DFT results

Task: estimate the r2SCAN result for a cubic Au<sub>2</sub>ZrAl(211) slab (#225).
Answer: surface energy 1.30 J/m²

Q: What does r2SCAN+rVV10 give for tetragonal Mg<sub>2</sub>HgZnSe<sub>4</sub> (#121)?
A: The ρ<sub>calc</sub> is 5.09 g/cm^3, the energy above the lowest-energy combination of other phases is 29 meV atom⁻¹ and the cohesive energy E<sub>c</sub> is 3.09 eV per atom.

Task: estimate the r2SCAN result for orthorhombic Ce<sub>2</sub>Ru<sub>2</sub>Pb (#65).
Answer: theoretical band gap 0.00 eV

Task: estimate the r2SCAN result for tetragonal V<sub>3</sub>Te<sub>2</sub> (#139).
Answer: modulus of rigidity 22 GPa and modulus of elasticity 56 GPa

Q: What does r2SCAN give for a V<sub>4</sub>AlC<sub>3</sub> MAX phase(10-10) slab?
A: The surface energy is 2.14 J/m².

Task: estimate the r2SCAN result for a hexagonal Zr<sub>5</sub>AgBi<sub>3</sub>(11-20) slab (#193).
Answer: work function φ 3.68 eV

Task: estimate the r2SCAN result for tetragonal MnFe<sub>3</sub>Al<sub>4</sub> (#123).
Answer: volume per atom 13.0 Å³/atom

Task: estimate the r2SCAN result for ThMoSi2 (Cmcm).
Answer: magnetic moment per atom 0.00 Bohr magnetons per atom

Task: estimate the r2SCAN+rVV10 result for NaReO4 (P21/c).
Answer: modulus of rigidity 9 GPa and modulus of elasticity 23 GPa

Task: estimate the r2SCAN+DMFT at 600 K with U = 6 eV, paramagnetic result for tetragonal Mg<sub>2</sub>RuO<sub>4</sub> (#91) (u: 6.0, double counting: following, bands: r2scan, kelvin: 600).
Answer: E<sub>g</sub> (DMFT, paramagnetic) 0.0 eV, largest PM-state long-lived site magnetic moment along one axis calculated with DMFT 1.59 μB and maximum DMFT instantaneous local moment √⟨m_z²⟩ 2.02 μB

Q: What does r2SCAN give for rock-salt cerium monoantimonide?
A: The modulus of rigidity is 33.2 GPa and the modulus of elasticity is 82 GPa.

Task: estimate the G0W0@r2SCAN result for trigonal K<sub>3</sub>V<sub>3</sub>O<sub>8</sub> (#164) (start: r²SCAN).
Answer: G0W0 quasiparticle band gap (r2SCAN starting point) 1.79 eV, minimum spin-conserving direct band gap (r2SCAN+G0W0) 1.80 eV, spin splitting of the conduction band edge (r2SCAN+G0W0) 0.00 eV and valence band edge spin splitting (G0W0 on r2SCAN) 0.00 eV

Task: estimate the HSE06 result for MgSnN2 (Pna21).
Answer: theoretical band gap 2.27 eV
When MgSnN2 (alloy, Fm-3m) is measured, the band gap is 2.3 eV.

Task: estimate the r2SCAN+rVV10 result for orthorhombic HgCd<sub>2</sub>Te<sub>2</sub>S (#36).
Answer: ρ<sub>calc</sub> 6.32 g/cm^3, energy above the lowest-energy combination of other phases 55 meV atom⁻¹ and cohesive energy E<sub>c</sub> 2.33 eV per atom

Task: estimate the HSE06 result for ThRhSb (F-43m).
Answer: theoretical band gap 1.18 eV

Q: What does the RPA on formation and cohesion (on r2SCAN's orbitals) give for zinc-blende GeSi (#216)?
A: The E<sub>f</sub> (RPA) is 0.00 eV per atom and the RPA atomization energy per atom is 4.16 eV per atom.

Task: estimate the r2SCAN result for a monoclinic MnVTe<sub>3</sub>(20-1) slab (#11).
Answer: surface energy 0.32 J/m²

Q: What does HSE06 give for orthorhombic Rb<sub>2</sub>GeTeO<sub>6</sub> (#74)?
A: The theoretical minimum direct band gap is 1.79 eV and the theoretical band gap with SOC is 1.71 eV.

Task: estimate the derived from the RPA on the volume (on r2SCAN's orbitals) result for monoclinic MgB<sub>2</sub>O<sub>4</sub> (magnesium metaborate) (#15).
Answer: density (RPA) 3.339 g/cm^3

Task: estimate the r2SCAN result for an orthorhombic triiron boride(011) slab (#62).
Answer: work function φ 4.15 eV

Q: What does r2SCAN give for cubic Ba<sub>2</sub>AuBi (#225)?
A: The volume per atom is 36.4 Å³/atom.

Q: What does r2SCAN give for Fe5Co6Ge (Immm)?
A: The energy released in the reaction with solid sulfur is 0.85 eV per S atom and the weight gain in the first step of sulfur uptake is 36.4 %.

Task: estimate the HSE06 result for rhombohedral NaSrBr<sub>3</sub> (#148).
Answer: theoretical minimum direct band gap 5.68 eV

Q: What does r2SCAN give for tetragonal Fe<sub>2</sub>Ni<sub>5</sub>Al (#139)?
A: The K<sub>0</sub> is 193 GPa.